Calculated properties

[r2SCAN] Mg6GaGe2 (Immm): imaginary part of the interband dielectric function at 3 eV = 43, imaginary part of the interband dielectric function at 5 eV = 5.5
[r2SCAN] CuHg2GaS4 (I-4): stiffness matrix element C16 = -0.8 GPa
[r2SCAN] Y8CSe4S3 (R-3m): principal EFG component V_zz at the C site = 0.01 ×10²¹ V/m², principal EFG component V_zz at the S site = -0.68 ×10²¹ V/m², quadrupole asymmetry parameter for sulfur = 0.32, absolute value of the nuclear quadrupole coupling constant of sulfur = 1.15 MHz, frequency of the uppermost S NQR line = 0.583 MHz
[r2SCAN+rVV10] C9H7N7 (Pc): stiffness matrix element C11 = 20.6 GPa, stiffness matrix element C12 = 9.6 GPa, stiffness matrix element C13 = 12.0 GPa, stiffness matrix element C22 = 36.2 GPa, stiffness matrix element C23 = 26.8 GPa, stiffness matrix element C33 = 37.8 GPa
[r2SCAN + SOC] BaCrF4 (I4/mcm): magnetocrystalline anisotropy energy per unit volume = -0.32 MJ/m³, MCA energy = -0.20 meV per magnetic atom, spin contribution to the magnetization = 0.46 T
[r2SCAN] CrRuAs (Pnma): average volume per atom = 14.8 A^3/atom
[r2SCAN+rVV10] ordered Sr4As0.5P2.5 (I-4): ε_1 at 633 nm = 5.1, Im(ε) at 633 nm = 0.25
[r2SCAN] 6R-CaGe2 (R-3m): Ge 4s orbital occupancy per atom = 1.5, normalized first moment of the occupied Ge 4s projected density of states about E_F = -9.31 eV, Ge 4p orbital occupancy per atom = 3.1, normalized first moment of the occupied Ge 4p projected density of states about E_F = -3.68 eV
[r2SCAN] Mg2TiRh4Ga (P4/mmm): average atomic basin volume of magnesium from Bader analysis = 4.9 Å³, average atomic basin volume of titanium from Bader analysis = 9.3 Å³, average atomic basin volume of rhodium from Bader analysis = 20.5 Å³, average atomic basin volume of gallium from Bader analysis = 12.5 Å³
[r2SCAN] Cu2CoSiS4 (Pmn21): average volume per atom = 17.6 A^3/atom; vs expt.: Cu2CoSiS4 (I-42m): volume = 17.87 Å³/atom (diffraction)
[r2SCAN] AgScS2 (P3m1): calculated E_g (direct) = 2.29 eV
[r2SCAN] La2BiRhO6 (P21/c): formation enthalpy = -2.36 eV per atom
[HSE06] La2CuIrO6 (C2/m): calculated E_g (direct) = 1.60 eV
[r2SCAN] ordered CaPd2Sn0.5Ge1.5 (P-4m2): R at λ = 450 nm = 47 %, R at λ = 550 nm = 67 %, R at λ = 633 nm = 71 %, R at λ = 650 nm = 71 %
[r2SCAN] Cu2PdSnS4 (I-42m): average volume per atom = 19.8 A^3/atom
[r2SCAN] ScNi2B2 (I4/mmm): bulk resistivity times mean free path along the axis where the product is largest = 11.8 ×10⁻¹⁶ Ω m², spin polarisation of the current = -15 %
[r2SCAN] MoFeP2 (P63/mmc): imaginary part of the interband dielectric function at 0.5 eV = 52, imaginary part of the interband dielectric function at 0.75 eV = 34, imaginary part of the interband dielectric function at 1 eV = 17, imaginary part of the interband dielectric function at 1.25 eV = 17, imaginary part of the interband dielectric function at 1.5 eV = 19, imaginary part of the interband dielectric function at 2 eV = 16
[r2SCAN + SOC] KBi(IO3)3(OH) (P-1): spin splitting ΔE_VB = 0.00 meV, valence-band linear Rashba/Dresselhaus spin-splitting coefficient = 0.00 eV Å, spin-orbit-induced spin splitting in the conduction band = 0.00 meV, conduction-band spin-splitting coefficient α = 0.00 eV Å
[r2SCAN] LaMgAg2Al (I-4m2): R at λ = 450 nm = 52 %, R at λ = 550 nm = 58 %, R at λ = 633 nm = 64 %, R at λ = 650 nm = 65 %
[HSE06] Na3PaU2N6 (C2/m): calculated E_g (direct) = 3.01 eV
[r2SCAN+rVV10] weissbergite (TlSbS2) (P-1), antimony-121 Mössbauer spectra: site-averaged isomer shift δ_IS (rel. to InSb) = -4.26 mm/s
[r2SCAN] CaSbAsO6 (P-31c): rigidity modulus = 63.8 GPa, tensile modulus = 163 GPa, Poisson coefficient = 0.27, mass density = 4.94 g/cm3, K = 107 GPa, A^U = 1.0
[r2SCAN] YRhO3 (C2/c): non-SOC r2SCAN band gap = 1.18 eV
[r2SCAN] HfPd6Au2 (P42/mnm): electronic DOS at the Fermi energy = 0.37 per eV per atom